Calculated properties

With HSEsol, we obtain for Pb2Sn2HgS5 (Cm) (+0.5% biaxial strain in the (001) plane) a theoretical Eg^dir of 0.983 eV.
With HISS, we obtain for TlSe-type InTe (uniaxial strain ε = +2.4% along [001]) a theoretical Eg^dir of 0.566 eV and a median photon energy of the optical transitions of 3.528 eV. Experiment gives unstrained InTe (I4/mcm) a band gap of 0.22 eV (polycrystal, optical absorption).
Calculations on KCdInCl6 (P312, #149) with hybrid DFT (HSE06) yield a theoretical Eg^dir of 5.097 eV.
With DD-r²SCANH, we obtain for Kr (P63/mmc, #194) a theoretical Eg^dir of 12.18 eV. Experiment gives Kr (solid, Fm-3m) a band gap of 11.6 eV (single crystal).
With DFT (r2SCAN), we obtain for monoclinic benzene (C6H6) a theoretical Eg^dir of 4.713 eV.
With DFT (PBEsol), we obtain for akimotoite (MgSiO3) a theoretical Eg^dir of 6.139 eV. In the lab, MgSiO3 (enstatite, Pbca) shows a band gap of 8.8 eV (300 K, normal-incidence specular reflectance).
Calculations on Lu2Pb2O7 (Fd-3m, #227) (constrained to the Lu2Ru2O7 lattice) with hybrid DFT (HSE06) yield a theoretical Eg^dir of 2.975 eV and a median photon energy of the optical transitions of 9.938 eV.
With r²SCAN+rVV10, we obtain for C4H7BrINS2 (Cc) (-1.5% uniaxial strain along [100]) a theoretical Eg^dir of 2.839 eV.
With DFT (PBEsol), we obtain for Pb4MgSe2Te3 (I4mm) a theoretical Eg^dir of 0.435 eV.
Calculations on Cd4HgSe2Te3 (R3m, #160) (uniaxial strain ε = +2.4% along [11-20]) with hybrid DFT (HSE06) yield a theoretical Eg^dir of 0.670 eV, a ΔE vs. the undeformed cell of 2.372 meV/atom and a uniaxial stress σ (positive in tension) of 1.031 GPa.
Calculations on C6H3F3 (C2/c, #15) (under an applied pressure of 4.5 GPa) with r²SCAN+D4 yield a theoretical Eg^dir of 4.573 eV.
Calculations on In2PAs (P3m1) with TASK yield a theoretical Eg^dir of 1.141 eV.
With DFT (r2SCAN), we obtain for SrB2S4 (R-3) (+3% biaxial strain in the (0001) plane) a theoretical Eg^dir of 3.338 eV.
Calculations on Hf2N2Se (P-3m1, #164) with DFT (PBEsol) yield a theoretical Eg^dir of 1.760 eV.
Calculations on LaScO3 (P3m1, #156) with hybrid DFT (HSE06) yield a theoretical Eg^dir of 5.418 eV. Experiment gives LaScO3 (Pnma) a band gap of 6.0 eV (onset of optical conductivity).
Calculations on Ba5TaSb3O15 (P3m1, #156) with hybrid DFT (HSE06) yield a theoretical Eg^dir of 2.570 eV.